First-principles data

| Crystal | Space group | Case | experimental value | Theory | Remark | Result |
|---|---|---|---|---|---|---|
| ZrCuSiAs | P4/nmm | Ta substituting for Zr, 1 in 8 | - | PET-OMAD-S (machine-learned potential) | - | substitution energy E_sub 1.41 eV |
| MoCu2Rh | P-6m2 | Mn substituting for Mo, 11.1% Mn | - | DFT (PBE) | - | electronic density of states near the Fermi level (within about 0.4 eV) 0.841 states/eV per atom; degree of spin polarisation around EF -0.12 %; total magnetic moment per cell 2.756 Bohr magnetons; largest atomic spin magnetic moment 2.590 Bohr magnetons |
| Co3PdSi4 | R3, rhombohedral | neutral Pd antisite on the Si site (Pd_Si) (next to 6 Co, 1 Pd and 6 Si), 32-atom cell | - | r2SCAN meta-GGA | doubtful: the average over energy may be far from the value at the Fermi level itself, and can even change the other way | electronic density of states near the Fermi level (within about 0.4 eV) 0.348 states/eV per atom |
| TiNiSi2 | Pmmn, orthorhombic | (100) surface, 9.6 Å film | - | DFT-LDA | doubtful: it includes the strain energy of another functional's geometry | surface energy γ 1.64 J/m^2 |
| Ni | Fm-3m | (001) surface, 5.2 Å film | - | DFT (PBEsol) | - | mean nearest-neighbor separation 2.415 angstrom; geometric slab thickness excluding atomic radii 3.365 angstrom; minimum atomic pair distance r_min 2.415 angstrom |
| SnSSe | P3m1, trigonal | 2D sheet, 3 layers | - | PBE+D3(BJ) | doubtful | E_vac − E_VBM 5.90 eV |
| K5BaSrSb3 | I-4m2, tetragonal | - | - | PBE+D4 | - | average electron effective mass 0.16 m_e |
| orthorhombic perovskite sodium metatantalate | Pnma, orthorhombic | - | formation enthalpy -1378 kJ/mol (orthorhombic perovskite, powder, 298 K, oxide melt solution calorimetry with thermochemical cycle) | DFT (PBEsol) | - | formation energy -2.73 eV per atom |